Computed values

MACE-MPA-0 (machine-learned potential) run on Fe3CoB2 (No. 42) finished: polycrystalline shear modulus in the Voigt-Reuss-Hill approximation = 152.1 GPa, E_Hill = 374.9 GPa
PET-OMat-S (machine-learned potential) run on TiHfN2 (No. 164) finished: polycrystalline shear modulus in the Voigt-Reuss-Hill approximation = 124.3 GPa, E_Hill = 316.2 GPa, elastic stiffness c11 = 392.7 GPa, elastic stiffness c12 = 94.66 GPa, elastic stiffness c13 = 160.7 GPa, elastic stiffness c33 = 505.0 GPa
PET-MAD-S 1.6 (machine-learned potential) run on InYN2 (No. 129) finished: polycrystalline shear modulus in the Voigt-Reuss-Hill approximation = 105.1 GPa, E_Hill = 256.9 GPa, elastic stiffness c11 = 287.3 GPa, elastic stiffness c12 = 55.98 GPa, elastic stiffness c13 = 103.2 GPa, elastic stiffness c33 = 297.5 GPa
PET-OMAD-S (machine-learned potential) run on GaMo6As (No. 200) finished: polycrystalline shear modulus in the Voigt-Reuss-Hill approximation = 124.0 GPa, E_Hill = 316.7 GPa, elastic stiffness c11 = 455.3 GPa, elastic stiffness c12 = 126.6 GPa, elastic stiffness c44 = 102.6 GPa, VRH Poisson's ratio = 0.277
PET-OMat-S+D3(BJ) (machine-learned potential) run on Ga2In4P3As3 (No. 8) finished: polycrystalline shear modulus in the Voigt-Reuss-Hill approximation = 31.62 GPa, E_Hill = 81.16 GPa, VRH Poisson's ratio = 0.283, empirical-model Hv = 4.775 GPa, longitudinal sound speed in the polycrystalline material = 4.549 km/s, polycrystalline transverse sound velocity = 2.502 km/s
PET-OMAD-S (machine-learned potential) run on cobalt triantimonide (No. 204) finished: polycrystalline shear modulus in the Voigt-Reuss-Hill approximation = 59.12 GPa, E_Hill = 144.8 GPa, elastic stiffness c11 = 194.4 GPa, elastic stiffness c12 = 34.46 GPa, elastic stiffness c44 = 48.21 GPa, VRH Poisson's ratio = 0.225 [experimental value: shear modulus = 57 GPa (skutterudite, 298 K, 95% dense), Young's modulus = 148 GPa (skutterudite, 298 K, 99% dense), Poisson's ratio = 0.23 (skutterudite, 298 K, 99% dense)]
LDA run on gamma-InSe (R3m) finished: polycrystalline shear modulus in the Voigt-Reuss-Hill approximation = 15.65 GPa, E_Hill = 39.89 GPa, elastic stiffness c11 = 72.37 GPa, elastic stiffness c12 = 23.80 GPa, elastic stiffness c13 = 15.06 GPa, elastic stiffness c33 = 33.89 GPa [experimental value: C33 = 36 GPa]
MACE-MPA-0 (machine-learned potential) run on HfLa2CaO6 (No. 14) finished: polycrystalline shear modulus in the Voigt-Reuss-Hill approximation = 60.69 GPa, E_Hill = 157.8 GPa, VRH Poisson's ratio = 0.300, longitudinal sound speed in the polycrystalline material = 5.628 km/s, polycrystalline transverse sound velocity = 3.010 km/s, ΘD (elastic) = 408.7 K
PET-OMAD-S (machine-learned potential) run on GaBAs2 (No. 115) finished: polycrystalline shear modulus in the Voigt-Reuss-Hill approximation = 56.98 GPa, E_Hill = 141.8 GPa, elastic stiffness c11 = 178.6 GPa, elastic stiffness c12 = 34.61 GPa, elastic stiffness c13 = 60.96 GPa, elastic stiffness c33 = 162.0 GPa
PET-OMAD-S (machine-learned potential) run on scheelite-type lead(II) tungstate (No. 88) finished: polycrystalline shear modulus in the Voigt-Reuss-Hill approximation = 22.92 GPa, E_Hill = 61.98 GPa, elastic stiffness c11 = 106.5 GPa, elastic stiffness c12 = 68.52 GPa, elastic stiffness c13 = 49.87 GPa, elastic stiffness c33 = 88.78 GPa
PBEsol run on AlGaN2 (No. 156) finished: polycrystalline shear modulus in the Voigt-Reuss-Hill approximation = 112.9 GPa, E_Hill = 284.2 GPa, elastic stiffness c11 = 363.3 GPa, elastic stiffness c12 = 132.6 GPa, elastic stiffness c13 = 97.82 GPa
MACE-MPA-0 (machine-learned potential) run on Ni3Pt3Pd2 (No. 47) finished: polycrystalline shear modulus in the Voigt-Reuss-Hill approximation = 72.04 GPa, E_Hill = 193.4 GPa